First-principles data

Formula  Space group  Case  Functional  Result  experiment
LiV4O8  P1  -  HSE06  net moment 0.38 μB/atom  -
PaVB4  Cmmm  -  r2SCAN  volume 10.2 Å³/atom  -
shandite-type Ni3Pb2Se2  R-3m  compare: mixture  RPBE against the same mixture  energy in RPBE above the mixture of its competing phases 102 meV per atom  -
ZrMo2 Laves phase  -  -  PBE  shear modulus 57.9 GPa; Young's modulus 157 GPa  shear modulus = 66.1 GPa (longitudinal and transverse sound velocities)
CoMn2TaO6  P1  -  r2SCAN  energy of formation -2.20 eV/atom  -
La3HfSb5  P-31m  -  r²SCAN+rVV10  energy of formation -0.91 eV/atom  -
CsReN2S  Pbcm  -  r2SCAN  net moment 0.00 μB/atom  -
Ti4H7  P-43m  -  PBE  calculated band gap 0.00 eV  -
SrRuO4  I41/a  -  PBE  calculated least direct gap 0.47 eV  -
La5Nb3N10  P4mm  -  r2SCAN  volume 15.4 Å³/atom  -
BaCo2(PO4)2  P21/c  -  r²SCAN+U  density 3.94 g/cm³; energy above competing phases 15 meV/atom  -
TiHg  P4/mmm  -  PBE  bulk modulus 104 GPa  -
Na6(C2)(CN2)2  C2/m  -  DD-RSH-CAM  calculated excess of the least direct gap over the band gap by DD-RSH-CAM 0.16 eV  -
Rb2InH2(BH4)  P21/m  -  r²SCANh  volume 18.8 Å³/atom  -
TlAgCdSe2  P2/m  -  PBEsol, at 300 K with vibrations  volume at 300 K with vibrations by PBEsol 26.37 Å³ per atom  -
Tl3FeF6  Fm-3m  -  r²SCAN+U  net moment 0.00 μB/atom  -
half-Heusler TaRhSn  -  -  r²SCAN, from the elastic constants  longitudinal sound speed of a polycrystal 4.96 km/s; shear sound speed of a polycrystal 2.58 km/s; Debye temperature from the elastic constants 320 K  -
ordered Ba0.5Ca0.5Cl2  P21/c  -  r²SCAN+rVV10  volume 25.8 Å³/atom  -
Li3BO3  R3c  -  r2SCAN  energy of formation -2.39 eV/atom  -
FeBrF  Cm  -  r²SCAN+rVV10  calculated least direct gap 1.26 eV  -
Fe4SiP3  Pm  -  r2SCAN  volume 11.4 Å³/atom  -
Na(BH4)2  Fm-3m  -  r2SCAN  density 0.99 g/cm³; energy above competing phases 333 meV/atom; cohesive energy 2.84 eV/atom; states at Fermi level 0.15 per eV per atom  -
Cs2SnF6  P-62m  -  HSEsol  net moment 0.00 μB/atom  -
Ni2PdS6  P21/c  -  r²SCAN+rVV10  net moment 0.00 μB/atom  -